[HSE06] LaYN2 (P4/nmm): calculated band gap = 0.6 eV
[revTPSS] ScTiN (P4/nmm): calculated band gap = 0.0 eV
[HSE06] Sr3Cu3Mn2O4S3 (P2): calculated band gap = 0.0 eV
[HSE06] BaSrNdAlSe5 (Fmmm) (remark: 4f levels left out): calculated band gap = 1.9 eV
[r2SCAN] BaZn2(AsO4)2 (P2_1/c): calculated band gap = 3.9 eV
[r2SCAN] Y5Rh4 (Pnma): calculated band gap = 0.0 eV
[HSE06] Cr2GeO5 (C2/c): calculated band gap = 4.3 eV
[HSE06] SbAs3O6 (P21): calculated band gap = 4.8 eV
[r2SCAN] Rb3CaIO6 (R-3c): calculated band gap = 2.8 eV
[r²SCAN+rVV10] BaY2S4 (Pnma): calculated band gap = 2.1 eV
[r²SCAN+rVV10] MoTe2 (P-62c): calculated band gap = 1.2 eV; vs measured: MoTe2 (phase not stated): band gap 1.0 eV (layer-type structure)
[HSE06] rock-salt PbSe: calculated band gap = 0.8 eV; vs measured: band gap 0.27 eV (halite)
[optB86b-vdW] K2PdTl2 (Cmce): calculated band gap = 0.0 eV
[r²SCANh] CrRhO3 (R-3): calculated band gap = 3.0 eV
[DD-RSH-CAM with spin-orbit coupling] LiGaO2 (Pnma): calculated band gap = 7.2 eV; vs measured: LiGaO2 (Pna21): band gap 5.6 eV (powder, optical band gap)
[HSE06] Ge4SiS6 (Cc): calculated band gap = 2.2 eV
[r2SCAN] Dy2ScAlO6 (P2_1/c) (remark: 4f levels left out): calculated band gap = 5.1 eV
[HSE06] forsterite (Mg2SiO4) (Pnma): calculated band gap = 6.8 eV; vs measured: optical gap 7.5 eV (forsterite, single crystal, onset of absorption, possibly excitonic, band gap may be higher, optical transmission)
[DD-r²SCANH] AlP (P2/m): calculated band gap = 2.2 eV; vs measured: AlP (F-43m): band gap 2.5 eV
[r²SCAN+rVV10] CuInSiS4 (Cmcm): calculated band gap = 0.2 eV
[HSE06] GaBO3 (P6_322): calculated band gap = 5.1 eV
[r2SCAN] Ca3N2 (C2/m): calculated band gap = 1.9 eV; vs measured: Ca3N2 (α, anti-bixbyite, Ia-3): band gap 1.55 eV
[HSE06] CsTlMgSnO4 (P2_1): calculated band gap = 4.3 eV
[HSE06] GaZrTaO6 (P321): calculated band gap = 5.3 eV